Simulation summary

We ran PET-OMat-S (machine-learned potential) on tetragonal TiCoCuAl (space group P4mm, #99) and found that its stiffness matrix element C44 is 85.25 GPa, its Poisson's ratio from the Hill-averaged bulk and shear moduli is 0.315, its vL (polycrystal) is 5.863 km s⁻¹, its shear sound speed (polycrystalline) is 3.047 km s⁻¹ and its θD from elastic constants is 430.3 K.

When rhodochrosite (manganese(II) carbonate) (under biaxial strain of -0.5% in the (10-10) plane) is calculated with SCAN, the computed minimum direct band gap is 3.371 eV.

We ran LDA on a 2D form of molybdenum(IV) selenide (both in-plane lattice constants changed by -2%) and found that its E(ε) − E(0) is 12.09 meV atom⁻¹ and its average in-plane stress (tensile positive) is -3.265 N/m.

We ran GGA-PBEsol on CdZn5S6 (space group P3m1) (+3% biaxial strain in the (0001) plane, other dimensions held) and found that its computed band gap is 1.52 eV.

We ran GGA-PBEsol on titanium mononitride (at 9 GPa) and found that its computed band gap is 0.00 eV. As measured, TiN (rock-salt (B1), Fm-3m) at ambient pressure has a band gap of 0 eV (a metal, no gap).

When rhombohedral BFO (space group R3c, #161) ((0001)-plane biaxial strain: +3.6%, cell clamped out of plane) is calculated with WC, the direction-averaged hole mass mh (harmonic mean) is 3.390 m₀ and the largest atomic spin magnetic moment is 3.629 μ_B. When BiFeO3 (R3c) is measured, the ordered moment is 3.9 μB (for Fe, give or take 0.2, including the spin that spreads onto neighbouring oxygen, at 5 K, by inelastic neutron scattering, on a single crystal).

We ran GGA-PBE on tetragonal W2SeO9 (space group P4/mmm, #123) (at 3 GPa) and found that its relative volume change is -1.503 %.

We ran GGA-PBE on Li2ZrTeO6 (space group R3) (remark: without LO-TO splitting) and found that its highest optical phonon frequency at Γ is 767 cm⁻¹.